| compound | space group | system | functional | remark | highest zone-center phonon [cm-1] | measured |
|---|---|---|---|---|---|---|
| Ag5Cl4Br | C2/m, monoclinic | - | GGA-PBEsol | without LO-TO splitting | 188 | - |
| CdMg2Bi2 | P-3m1 | - | PET-OMat-S (machine-learned potential) | without LO-TO splitting | 187 | - |
| Cd7ZnSe8 | P3m1, trigonal | - | PET-OMat-S (machine-learned potential) | without LO-TO splitting | 206 | - |
| InGaAlSb3 | Imm2 | -1% biaxial strain in the (100) plane | PET-OMat-S (machine-learned potential) | without LO-TO splitting | 310 | - |
| zincblende zinc sulphide | F-43m, cubic | - | Stillinger-Weber (force field) | without LO-TO splitting | 473 | highest zone-centre phonon = 277.5 cm⁻¹ (16 K, Raman scattering) |
| Ag11CuSn4 | Amm2 | - | PET-OMat-S (machine-learned potential) | without LO-TO splitting | 142 | - |
| GaAl2B2As5 | Imm2 | -3% uniaxial strain along [100], other dimensions held | GGA-PBEsol | without LO-TO splitting | 624 | - |
| BiSbSe2Te | R3m | - | DFT-LDA | without LO-TO splitting | 183 | highest zone-centre phonon = 186.6 cm⁻¹ (5 K, polarised Raman scattering) |
| alpha-Ga2O3 | R-3c | -2.4% biaxial strain in the (0001) plane | r2SCAN meta-GGA | without LO-TO splitting | 733 | Ga2O3 (corundum, R-3c): highest zone-centre phonon = 686.7 cm⁻¹ (film, Raman scattering) |
| AuCu3-type YSn3 | - | -2.4% axial strain in the [111] direction | CHGNet 0.3.0 (machine-learned potential) | without LO-TO splitting | 62 | - |
| B2 MgAg | - | +3% (001) biaxial strain, out-of-plane dimension fixed | EAM (force field) | without LO-TO splitting | 211 | - |
| TaMn2Al | Fm-3m, cubic | - | SevenNet-l3i5 (machine-learned potential) | without LO-TO splitting | 322 | - |